When an atomically thin sheet of CuTe2Br is calculated with DFT-HSE06, the calculated band gap is 1.89 eV. When cubic perovskite LAO is calculated with DFT (LDA), the volume is 10.5 Å³ per atom. Experiment gives it a volume of 11.08 Å³/atom (diffraction). When WPtS2Te2 [P-6m2] is calculated with PBE+D3(BJ), the density is 9.204 g/cm³, the mean distance to the nearest neighbour is 2.582 Å, the lattice constant a is 3.483 Å, the lattice constant c is 11.99 Å and the mean distance from the Pt site to its 6 nearest neighbours is 2.442 Å. We ran PBEsol+U on the Gd-Ir compound GdIr3 [Pm-3m] and found that its density of states within about 0.2 eV of the Fermi level is 1.020 states/eV per atom, its mean Fermi velocity is 4.302 10⁵ m/s, its spin polarisation near the Fermi level is 7.21 % and its largest spin moment on one atom is 6.997 μB. When the Pt-Pb compound PtPb [P63/mmc] is calculated with DFT-r2SCAN (remark: doubtful), the mean Fermi velocity is 8.250 10⁵ m/s. When the rhenium phosphide Re3P [I-42m] is calculated with DFT-PBE (remark: doubtful: it includes the strain energy of another functional's geometry), the formation energy is -0.02 eV per atom. When LiBSeTe [Pmm2] is calculated with PBE+D3(BJ), the density of states within about 0.2 eV of the Fermi level is 0.159 states/eV per atom and the mean Fermi velocity is 3.682 10⁵ m/s. We ran DFT-PBE on the titanium bismuth iron oxide TiBiFe2O6 [R3] and found that its net magnetic moment is 0.01 μB per atom. We ran rigid-ion Morse (force field) on Sn2GeSiO8 [Cmmm] (uniaxial strain ε = +1.5% along [010]) and found that its energy relative to the unstrained cell is 3.342 meV/atom and its uniaxial stress, positive in tension is 6.760 GPa. We ran MACE-MPA-0 (machine-learned potential) on Cu6S5Se [P3m1] and found that its elastic constant C44 is 16.99 GPa. We ran DFT-r2SCAN on RuRh2Ni [P3m1] (on the lattice of RuCo2Ni) and found that its density of states within about 0.2 eV of the Fermi level is 1.104 states/eV per atom and its mean Fermi velocity is 3.904 10⁵ m/s. We ran DFT-PBE on InRu [Pm-3m] and found that its density of states within about 0.2 eV of the Fermi level is 1.099 states/eV per atom and its mean Fermi velocity is 3.804 10⁵ m/s. When tetragonal cesium superoxide [I4/mmm] (-1% (001) biaxial strain) is calculated with DFT-r2SCAN, the lattice constant a is 4.325 Å, the lattice constant c is 7.252 Å, the density is 4.036 g/cm³, the mean distance to the nearest neighbour is 1.873 Å and the strain normal to the (001) plane is 0.158 %. In experiments on unstrained CsO2 (C11, I4/mmm), a = 6.28 Å (face-centred tetragonal cell). In experiments on unstrained CsO2 (tetragonal, I4/mmm), the density is 3.77 g/cm³ (298 K). When Sn5SiGe6 [P31m] (shear strain of +4.5% between the [1-100] and [11-20] directions) is calculated with DFT-PBEsol, the energy relative to the unstrained cell is 5.872 meV/atom and the shear stress is 1.495 GPa. We ran DFT-PBEsol on a sheet of HfSiTe (remark: without LO-TO splitting) and found that its highest zone-center phonon frequency is 319 cm⁻¹. We ran PBE+D3(BJ) on Na5Cl4Br [R-3m] (+1.2% biaxial strain in the (11-20) plane) and found that its calculated band gap is 4.15 eV. When the indium gallium oxide InGa3O6 [R3] (under uniaxial strain of +2.4% in the [0001] direction, other dimensions fixed) is calculated with DFT-PBE, the mean distance to the nearest neighbour is 1.984 Å, the shortest distance from In to its first shell of neighbours is 2.126 Å and the longest distance from In to its first shell of neighbours is 2.295 Å. When L12 PdCu3 [Pm-3m] (-1% (111) biaxial strain) is calculated with PET-OMAD-S (machine-learned potential) (remark: without LO-TO splitting), the highest zone-center phonon frequency is 254 cm⁻¹. When B1 lithium bromide (shear strain of +3.6% between the [001] and [110] directions) is calculated with DFT-PBEsol (remark: without LO-TO splitting), the highest zone-center phonon frequency is 180 cm⁻¹. Measurements on LiBr (Fm-3m) find a highest zone-centre phonon of 170 cm⁻¹ (film, far-infrared transmission). When MgCd2PAs [P3m1] is calculated with DFT-PBEsol, the shear modulus (Hill average) is 23.89 GPa, the Young's modulus (Hill average) is 63.69 GPa, the elastic constant C11 is 105.5 GPa, the elastic constant C12 is 56.42 GPa, the elastic constant C13 is 36.33 GPa and the elastic constant C33 is 105.1 GPa. When the Mn-Co-Ga compound MnCoGa2 [Fm-3m] is calculated with DFT (LDA), the formation energy is -0.17 eV per atom. We ran DFT-PBEsol on tetragonal BaTiO3 [P4mm] (+3% biaxial strain in the (100) plane) and found that its volume is 13.3 Å³ per atom. When unstrained BaTiO3 (P4mm) is measured, the volume is 12.86 Å³/atom (diffraction). When cadmium(II) chloride (CdCl2) [Pnnm] is calculated with PW91, the lowest optical phonon at the zone centre (negative if imaginary) is 47.44 cm⁻¹, the mean electronic relative permittivity is 3.719 and the long-wavelength refractive index (mean over directions) is 1.929. When CdCl2 (R-3m) is measured, the refractive index is 1.714 (at 589 nm, least principal value). We ran PET-MAD-S 1.6 (machine-learned potential) on the Ag-Cu-Sn compound AgCu2Sn [Amm2] (-1.5% (100) biaxial strain) and found that its volume is 15.5 Å³ per atom.